formula & symmetry & system & functional & result & measured \\
\hline
α-manganese orthosilicate & - & - & r²SCAN+U, Reuss's bound at 300 K & compression modulus 121 GPa & bulk modulus = 128.8 GPa (ultrasonic resonance) \\
cerussite (PbCO3) & Pnma & - & MS2 & formation energy -1.35 eV/atom & formation enthalpy = -700 kJ/mol (cerussite, 298 K) \\
ceria (CeO2) & Fm-3m & on the r2SCAN structure & r²SCAN0 & computed smallest direct gap 4.70 eV & smallest direct gap = 3.27 eV (cubic fluorite, powder, UV-vis absorption) \\
Cr2GaC & P63/mmc & - & RPBE & aggregate shear modulus 106 GPa; tensile modulus (isotropic) 258 GPa; ν_iso 0.212; c11 284 GPa; c12 66.3 GPa; c13 89.1 GPa & - \\
RhCeAs & Pnma, No. 62 & - & revPBE & aggregate shear modulus 29.0 GPa; tensile modulus (isotropic) 79.2 GPa; ν_iso 0.365; c11 103 GPa; c12 53.5 GPa; c13 72.3 GPa & - \\
Eu2W3O12 (europium(III) tungstate) & C2/c, No. 15 & - & revPBE & net spin moment 0.71 Bohr magnetons per atom & - \\
Co3CeB2 & P6/mmm, No. 191 & - & vdW-DF2 & formation energy -0.37 eV/atom & - \\
beta-nickel(II) sulfide & - & - & LAK & V/N 15.3 Å³ per atom & volume = 13.96 Å³/atom (diffraction) \\
SmCrO3 & Pnma & - & BLYP & lattice constant a 5.651 Å; b-axis lattice constant 7.763 Å; lattice parameter c 5.424 Å & a = 3.86 Å (perovskite, pseudocubic cell, on the paper's own axes) \\
phenakite-type lithium molybdate & - & - & SCAN & computed energy gap 4.82 eV & - \\
Mg2Si & Fm-3m & - & DFT-LDA & V/N 20.4 Å³ per atom & volume = 21.34 Å³/atom (diffraction) \\
copper aluminate spinel & - & - & PET-OMATPES (a learned potential that was trained on r²SCAN), at its own relaxed structure and not DFT's & V/N 9.3 Å³ per atom & volume = 9.40 Å³/atom (diffraction) \\
gamma-copper(I) chloride & - & - & r²SCAN+D4 & V/N 18.9 Å³ per atom & volume = 19.90 Å³/atom (diffraction) \\
hexagonal vanadium diboride & - & - & GGA-PBE & V/N 7.8 Å³ per atom & volume = 7.82 Å³/atom (diffraction) \\
red bronze Mo3KO9 & - & geometry optimized at the r²SCAN+U level & CAM-B3LYP & computed smallest direct gap 3.52 eV & - \\
zinc-blende aluminum arsenide & F-43m, No. 216 & - & r²SCAN & V/N 22.9 Å³ per atom & volume = 22.67 Å³/atom (diffraction) \\
NbCuCs2Se4 & Fddd, No. 70 & - & GGA-PBEsol & V/N 32.5 Å³ per atom & volume = 33.39 Å³/atom (293 K, diffraction) \\
orthorhombic chromium monoboride & - & - & MACE-MPA-0 (a learned potential that was trained on PBE), at its own relaxed structure and not DFT's & formation energy -0.55 eV/atom & formation enthalpy = -75.3 kJ/mol, or -0.39 eV/atom (298.15 K) \\
rock-salt calcium oxide & - & - & HSE06+D3 & T_D 696 K & Debye temperature = 670 K (298 K, from elastic constants) \\
CsCl-type thallium bromide & - & after r2SCAN+rVV10 structural relaxation & evGW0 & computed energy gap 3.41 eV & band gap = 2.68 eV (CsCl type) \\
AlB2-type yttrium diboride & P6/mmm, No. 191 & - & HSE06+D3 & lattice constant a 3.252 Å; lattice parameter c 3.808 Å & a = 3.298 Å (AlB2 type) \\
hexagonal dinickel phosphide & - & - & revPBE & net spin moment 0.00 Bohr magnetons per atom & - \\
Mn2BaP2 & I4/mmm, No. 139 & - & r²SCANh & computed energy gap 1.12 eV & - \\
KH (potassium hydride) & Fm-3m, No. 225 & - & RPBE & lattice constant a 5.849 Å & a = 5.71 Å (powder, 300 K) \\